Calculated properties

DFT (PBEsol) run on AlB2-type TiB₂ [P6/mmm], strained +1.12% in shear between [0001] and [11̄00] finished: average DOS within approximately ±0.2 eV of the Fermi level = 0.125 states/eV per atom, E_strain = 0.897 meV per atom, shear stress component = 3.059 GPa
DFT (PBE) run on ordered AlP₀.₆As₀.₄ [R3m], under uniaxial strain of +2% in the [0001] direction finished: calculated smallest direct gap = 2.074 eV
DFT (PBEsol) run on MnGeO₃ ilmenite (remark: doubtful) finished: harmonic mean of the directional hole effective masses = 2.376 m₀
SevenNet-l3i5 (machine-learned potential) run on Y₂NAs [P3m1] (remark: doubtful: it relaxed to a cell whose proportions differ from the given one's by over 8%) finished: cell volume per atom = 25 Å³/atom
rSCAN run on MoTaN [I4̄m2] (remark: doubtful) finished: average DOS within approximately ±0.2 eV of the Fermi level = 0.246 states/eV per atom
RPBE run on PdCo [P6̄m2], under uniaxial strain of -1.2% in the [112̄0] direction finished: net spin moment = 1.1 μB per atom; vs experimental value: unstrained PdCo (Fm-3m): saturation moment per atom 1.16 μB (extrapolated to 0 K and infinite field, magnetic induction)
PET-OMat-S (machine-learned potential) run on MnCoPd3Ni3 [P-4m2], +1% biaxial strain in the (001) plane, other dimensions held finished: E_strain = 2.708 meV per atom, mean in-plane stress σ_∥ (positive = tensile) = 3.272 GPa
r2SCAN meta-GGA run on Ag₄Mn₃Cr₃O₁₂ [F222] finished: net spin moment = 1.0 μB per atom
DFT (PBE) run on Co₂Ti₉P₄ [P4/mbm] finished: net spin moment = 0.0 μB per atom
DFT (PBEsol) run on BaTi3O6 [P4/mmm] finished: ΔH_f = -2.8 eV/atom
r2SCAN+rVV10 run on ordered SnSe₀.₅Te₀.₅, two-dimensional (2D) nanosheet finished: ionisation energy = 4.1 eV
r2SCAN meta-GGA run on ZnS [P6₃mc], +1.6% isotropic strain within the (0001) plane finished: cell volume per atom = 20 Å³/atom; vs experimental value: unstrained ZnS (16-layer polytype, P63mc): volume 19.78 Å³/atom (diffraction)